Simulation summary

According to r²SCAN+D3(BJ), LiBeAs (P4/nmm) has a volume of 14.0 Å³/atom. Experimentally, it has a volume of 14.57 Å³/atom (diffraction).

According to PBEsol, a 2D form of HfS2 (uniaxial ΔL/L0 = +1.5% along the in-plane direction orthogonal to a shortest lattice vector) has a calculated band gap of 1.11 eV.

At the rev-vdW-DF2 level, ScB5N6 (Cm) shows a hole mass (harmonic mean over directions) of 2.041 m_e.

According to PBE+D3(BJ), MoReSe4 (P-6m2) has a volume of 19.3 Å³/atom.